compound, space group, case, theory, remark, result, experiment
Hf2AlGe4, P-4m2, "Nb substitutional on Hf (Nb_Hf), 1-in-8 replacement", HSE06, -, DOS within ~0.4 eV of EF 0.212 states/eV per atom, -
In2Ga2BAs5, Cm, -, r²SCAN, -, lattice constant a 13.24 Å; b-axis length 3.982 Å; c-axis lattice parameter 9.839 Å, -
CrPd3Au2, P2/m, "vanadium substitutional on Cr, 1-in-4 replacement", SevenNet-l3i5 (machine-learned potential), -, substitution energy -0.21 eV, -
pyrochlore Y2Ir2O7, -, "Sb substitutional on Ir (Sb_Ir), 1-in-8 replacement", optB88-vdW, doubtful: it includes the strain energy of another functional's geometry, substitution energy -2.07 eV, -
TiIrCuAl, F-43m, "(110) slab, 10.7 Å thin film", HSE06, -, DOS within ~0.2 eV of EF 0.451 states/eV per atom, -
rock-salt LaN, Fm-3m, -, PBEsol, -, bulk modulus B 130 GPa, "bulk modulus = 135 GPa (rocksalt (B1), powder, 300 K, high-pressure XRD)"
ordered Cd0.2Hg0.8Te, Cm, "Al substitutional on Hg (Al_Hg) (site 2 of 2), 1-in-12 replacement", GAM, doubtful: it includes the strain energy of another functional's geometry, substitution energy 0.59 eV, -
HfTa3Si2, Fmm2, "neutral Hf antisite on the Ta site (Hf_Ta) (next to 4 Hf, 4 Si and 7 Ta), 36-atom supercell, elemental reference states", LDA, doubtful: it includes the strain energy of another functional's geometry, ΔEf -0.48 eV, -
Cs2GeF2Br2Cl2, Fmmm, -, HSE06, -, cell volume per atom 31.6 Å^3/atom, -
Zr6NO, R-3, "S substitutional on N (S_N), 1-in-4 replacement", HSE06, -, substitution energy 0.70 eV, -
TiCr3Te8, R-3m, "sheet, 2 layers", HSE06, doubtful: this k-mesh is coarse for a metal, work function φ 5.53 eV, -
MnCoGe, P63/mmc, "(11-20) surface, 6.0 Å film", PBEsol, -, average nearest-neighbor distance 2.410 Å; geometric slab thickness excluding atomic radii 4.398 Å; minimum nearest-neighbour distance 2.335 Å, -
Rb2ZnGeSe4, I-42m, "Al substitutional on Zn (Al_Zn), 1-in-4 replacement", optB88-vdW, doubtful: it includes the strain energy of another functional's geometry, substitution energy -0.27 eV, -
Hf3N2O3, Cmc21, "neutral N interstitial (N_i), 32-atom supercell", AM05, -, cell spin magnetic moment 1 μ_B; highest spin magnetic moment among all atomic sites 0.244 μ_B, -
Zr2TiSi2, P4/mbm, "(100) slab, 13.6 Å thin film", r²SCAN, -, average nearest-neighbor distance 2.588 Å; geometric slab thickness excluding atomic radii 12.45 Å; minimum nearest-neighbour distance 2.403 Å, -
Ta3TiC4, R-3m, -, PBEsol, -, cell volume per atom 10.7 Å^3/atom, -
Y3GaSe2, Immm, -, HSEsol, -, theoretical band gap Eg 0.00 eV, -
Zr2PdAl, -, "slab model of the (110) surface, thickness ~11 Å, Ga replacing the outermost Al atoms", PBEsol, -, average nearest-neighbor distance 2.835 Å; distance between the outermost atomic planes 8.514 Å; dNN between a substituted site and the rest of the film 2.876 Å, -
Ba2TiTaO6, Fm-3m, "neutral vacancy on the Ba sublattice (V_Ba), 40-atom supercell, elemental reference states", HSE06, doubtful: it includes the strain energy of another functional's geometry, ΔEf 2.70 eV, -
Sr5S4Se, C2/m, -, MACE-MPA-0 (machine-learned potential), -, formation energy per atom -2.13 eV per atom, -
Sb4SSeTe4, R3m, -, r2SCAN+D3(BJ), -, lattice constant a 4.173 Å; c-axis lattice parameter 60.00 Å, -
Na5NpO6, C2/m, "N substitutional on O (N_O) (site 1 of 2), 1-in-18 replacement", PBEsol+U, -, cell spin magnetic moment 1 μ_B; highest spin magnetic moment among all atomic sites 0.406 μ_B, -
TiTaMoRh, F-43m, "Fe substituting for Mo, 1 in 8", HSE06, -, DOS within ~0.4 eV of EF 0.339 states/eV per atom; DOS spin polarization near EF 4.50 %, -
Ru4Cu3Al7, P4/mmm, -, r²SCAN, -, DOS within ~0.4 eV of EF 0.322 states/eV per atom, -